Simulation summary

Formula, Symmetry, System, Method, Volume [Å^3/atom], measured
cesium protactinium oxide CsPaO3, Pm-3m, -, r2SCAN meta-GGA, 17, -
BaNd2PdO5, P4/mbm, -, r2SCAN meta-GGA, 15, volume 14.88 Å³/atom (diffraction)
strontium cerium nitride SrCeN2, R-3m, -, HSE06 hybrid DFT, 17, volume 17.00 Å³/atom (diffraction)
CsCuHfBr6, P1, -, r²SCAN+rVV10, 31, -
TiBH, R-3m, -, DFT (PBEsol), 8, -
ZrIr5AuAl3, P4/mmm, -, r2SCAN meta-GGA, 15, -
cesium potassium platinum boride Cs2K2Pt2B, I4/mmm, -, r²SCAN+rVV10, 45, -
titanium copper hydride TiCuH, P4/nmm, -, r2SCAN meta-GGA, 10, -
titanium niobium molybdenum boride TiNbMoB6, P-6m2, -, r2SCAN meta-GGA, 9, -
Na2LaPt2, P-3m1, -, r²SCAN+rVV10, 25, -
Pb(IO3)2, P-3, -, r²SCAN+rVV10, 16, -
neodymium iridium phosphide NdIr2P2, P4/nmm, -, r2SCAN meta-GGA, 17, -
calcium mercury nitride Ca2HgN2, I4/mmm, -, r²SCAN+rVV10, 17, -
intermetallic Mg3Rh8In4Sn3, Cmmm, -, r2SCAN meta-GGA, 17, -
intermetallic Li3Bi, Fm-3m, -, HSE06+D3, 17, -
cesium palladium bromide CsPdBr3, Pm-3m, spin polarisation off, r²SCAN+rVV10, 29, -
Th2Mo, I4/mcm, -, r²SCAN+rVV10, 26, -
ZrSi2, Cmcm, -, r2SCAN meta-GGA, 17, volume 16.71 Å³/atom (diffraction)
intermetallic BaMg2Bi2, P-3m1, -, HSE06 hybrid DFT, 34, volume 33.63 Å³/atom (diffraction)
neptunium gallium silicide NpGa2Si, Cmcm, -, r2SCAN meta-GGA, 19, -
CsVB2O6, Pmn21, -, r2SCAN meta-GGA, 14, -
BeB2C2, Pmmn, -, r²SCAN+rVV10, 8, -
strontium hafnium sulfide SrHfS2, P63/mmc, -, r2SCAN meta-GGA, 21, -
YSbO3, R-3, -, HSE06+D3, 17, -
silver molybdenum oxide Ag2MoO4, Fd-3m, -, r2SCAN meta-GGA, 14, "volume 14.45 Å³/atom (298 K, diffraction)"
MgSO4, R-3c, -, r2SCAN meta-GGA, 12, "MgSO4 (Pnma): volume 11.30 Å³/atom (4 K, diffraction)"
barium molybdenum arsenide BaMo2As2, Immm, -, r2SCAN meta-GGA, 22, -
intermetallic La4Rh6Pd7, Im-3m, -, r2SCAN meta-GGA, 18, -
ordered RaTe0.5Se0.5, R-3m, -, r²SCAN+rVV10, 43, -
Ba2Pt2H, P-6m2, -, r2SCAN meta-GGA, 27, -
C15 PrPt2, -, -, r2SCAN meta-GGA, 20, volume 19.09 Å³/atom (diffraction)
Ba3Tm2O5Cl2, I4/mmm, -, r2SCAN meta-GGA, 20, -